Simulation summary

* orthorhombic W2GeSi3 (space group #38): r2SCAN formation energy per atom -0.18 eV/atom
* RbTlTe (space group Pnma): PET-OMat-S (machine-learned potential) formation energy per atom -0.68 eV/atom
* tetragonal Cd2SeS (space group #115): WC directional harmonic mean hole mass ⟨1/m_h*⟩⁻¹ 0.199 mₑ
* MgSc2S4 (space group I41/amd), Ti substituting for Sc, 1 in 8: LDA (remark: doubtful: the moment doesn't fit the electron count, so bands are partly filled on this k-mesh) total spin moment per cell 0.818 μ_B, maximum local spin moment 0.499 μ_B
* Rb (space group Im-3m): PBEsol+D3(BJ) electronic density of states near the Fermi level (within about 0.4 eV) 0.881 states/eV per atom, free-carrier plasma energy averaged over all directions 3.908 eV, ρ × λ (directional average) 23.40 10⁻¹⁶ Ω m² [experiment: plasma energy = 3.65 eV (from optical plasma edge, core polarisation neglected)]
* trigonal CdZnTe2 (space group #156), As on the Te site (next to 3 Cd and 1 Zn), 25% As doping: PBE lattice parameter a 4.379 Å, lattice parameter c 7.396 Å, avg. dopant–NN distance (4 neighbors) 2.623 Å, relative change in volume per atom -5.629 %
* hexagonal TaSSe (space group #186): vdW-DF-C09 electronic density of states near the Fermi level (within about 0.2 eV) 0.810 states/eV per atom
* TaRu3 (space group Pm-3m): r2SCAN formation energy per atom -0.20 eV/atom
* orthorhombic Mo2Se3Te (space group #26): PBE+D3(BJ) directional harmonic mean hole mass ⟨1/m_h*⟩⁻¹ 1.078 mₑ
* tetragonal zirconium titanate (ZrTiO4) (space group #88), (001) face, 7.8 Å thick film: PBE theoretical direct gap E_g,dir 3.216 eV [experiment: bulk ZrTiO4 (alloy, Pbcn): band gap = 3.65 eV (diffuse reflectance at room temperature)]
* HfZr (space group P-6m2): PW91 electronic density of states near the Fermi level (within about 0.2 eV) 0.896 states/eV per atom, average Fermi velocity 3.333 10⁵ m/s
* orthorhombic BaSi6N8 (space group #44): HSE06@PBE theoretical largest energy gap near the Fermi level 4.568 eV, theoretical occupied-unoccupied gap 4.568 eV
* CuPt-ordered GaAlAs2 (space group R3m): PBEsol formation energy per atom -0.37 eV/atom
* orthorhombic SiGe (space group #44), C on the Ge site, biaxial ε_∥ = -1.2% on (110), doping level 1/16: LDA theoretical largest energy gap near the Fermi level 0.399 eV, theoretical occupied-unoccupied gap 0.399 eV [experiment: Si0.5Ge0.5 (alloy, amorphous): optical gap = 1.45 eV (film, hydrogenated a-Si,Ge:H, about 50 at.% Ge, glow discharge, Tauc plot)]
* Mo2SSe2Te (space group P3m1), Bi substituting for Te, under +1.6% of biaxial strain in the (0001) plane, 1 in 4: optB86b-vdW theoretical occupied-unoccupied gap 0.000 eV
* hexagonal ZrMoN2 (space group #187): PBE (remark: doubtful: it includes the strain energy of another functional's geometry) formation energy per atom -0.94 eV/atom
* Na2CeYSe4 (space group C2/m), (010) surface, 4.2 Å film: PBEsol magnetic moment per atom 0.12 μB per atom
* orthorhombic NbMo3S8 (space group #25), neutral antisite Nb on the Mo sublattice (site 3 of 3), 24-atom cell, μ_i = μ_i(pure element): PBE (remark: doubtful: it includes the strain energy of another functional's geometry) formation energy E_f -0.42 eV
* orthorhombic disilicon dinitride oxide (Si2N2O) (space group #44): PBE+D3(BJ) V/N 12.0 Å³ per atom [experiment: Si2N2O (Cmc21): volume = 11.76 Å³/atom (diffraction)]
* monoclinic RuCo5(100) (space group #12), 6.1 Å thick film: PBEsol (remark: doubtful) electronic density of states near the Fermi level (within about 0.2 eV) 1.620 states/eV per atom, spin polarization P close to the Fermi level -32.89 %
* monoclinic GaAlS3 (space group #9): PET-MAD-S 1.6 (machine-learned potential) (remark: without LO-TO splitting) ω_max(Γ) 496 cm-1
* tetragonal LuSi2NbO8 (space group #119), Fe on the Si site (site 1 of 2), 1 out of 6: r2SCAN theoretical occupied-unoccupied gap 0.582 eV
* monoclinic HfZrGeSi3N8 (space group #6): PBEsol Γ-point frequency of the computational cell's topmost phonon branch 987.0 cm-1
* trigonal Ga3ScAl2N6(10-10) (space group #157), 4.9 Å thick film: GLLB-SC theoretical direct gap E_g,dir 3.801 eV